DFT results

GGA-PBEsol run on CaF2-type Al₂Pt, vanadium substitutional on Pt, 1 in every 8 substituted finished: DOS within ~0.4 eV of EF = 0.505 states/eV per atom, spin polarization near EF = -3.33 %, total spin moment per cell = 1.31 μ_B, largest local spin magnetic moment μ_spin = 0.953 μ_B
r²SCAN+D3(BJ) run on trigonal Sc₂H₂ClBr₃ (#156), S_Br center (site 3 of 3), 1 in every 12 substituted finished: a-axis lattice constant = 3.559 Å, unit cell dimension c = 13.43 Å, mean dopant-site bond length (CN = 6) = 2.553 Å, volume change per atom = -1.034 %
PET-MAD-S 1.6 (machine-learned potential) run on tetragonal Nb-Ru-Li-In compound Nb₂Ru₄LiIn (#123) finished: ΔH_mix relative to NbRu₂Li (Fm3̄m) and NbRu₂In (Fm3̄m) = -10.96 meV atom⁻¹
GGA-PBEsol run on monoclinic SnSi₇C₂Ge₆ (#8), P_C center (4-fold site), 1 in every 6 substituted finished: a-axis lattice constant = 6.603 Å, cell parameter along the b axis = 3.811 Å, unit cell dimension c = 24.91 Å, average nearest-neighbor distance at the doped site = 2.247 Å, volume change per atom = 2.063 %
HSE run on trigonal In₆N₅As (#157), neutral As_In center (site 3 of 3), 36-atom host supercell finished: calculated maximum bandgap in the neighbourhood of the Fermi energy = 0.727 eV, calculated gap between the highest occupied and lowest unoccupied levels = 0.727 eV
HSE run on hexagonal vanadium phosphide V₅P₃ (#193), Te_P center, 1 in every 12 substituted finished: DOS within ~0.4 eV of EF = 0.556 states/eV per atom
GGA-PBEsol run on Ag6TeO6 (R-3), (11-20) surface, 10.3 Å film finished: conduction band minimum below the vacuum level = 4.86 eV
HSE run on (110)-oriented monoclinic Pb₄MgS₄Se surface (#12), 11.6 Å thick layer finished: calculated minimum direct band gap = 1.948 eV
HSE run on Sc4AuAg2In (R-3m), neutral Ag vacancy, 32-atom cell, from the pure elements (remark: doubtful: it includes the strain energy of another functional's geometry) finished: E_form = 1.19 eV
MACE-MPA-0 (machine-learned potential) run on trigonal Cr-Mn compound Cr₂Mn (#164) finished: formation energy from the elements = 0.02 eV per atom
HSE06+D3(BJ) run on P (P-3m1), sheet, 3 layers finished: calculated minimum direct band gap = 2.380 eV; vs experiment: P (black phosphorus, 3 layers, Cmce): optical gap 0.84 eV (few layers, 3 layers, 300 K, photoluminescence)
r²SCAN run on (110)-oriented cubic manganese ruthenium cobalt silicide MnRuCoSi surface (#216), 8.1 Å thick layer finished: magnetization M = 1.07 μB/atom